Co4Ge4SrZr in C2/m, No. 12; SevenNet-l3i5 (machine-learned potential); V/N: 15.9 A^3/atom
CHf3N4Zr2 in Immm, No. 71, +3.6% biaxial strain in the (001) plane; MACE-MPA-0 (machine-learned potential); V/N: 12.6 A^3/atom
BiCu6In in Pmm2, No. 25; PET-OMat-S (machine-learned potential); V/N: 15.3 A^3/atom
AuGeLi2 in F-43m, No. 216, at 4.5 GPa; PET-OMat-S (machine-learned potential); V/N: 14.3 A^3/atom [experiment: AuGeLi2 (F-43m) at ambient pressure: volume 14.68 Å³/atom (diffraction)]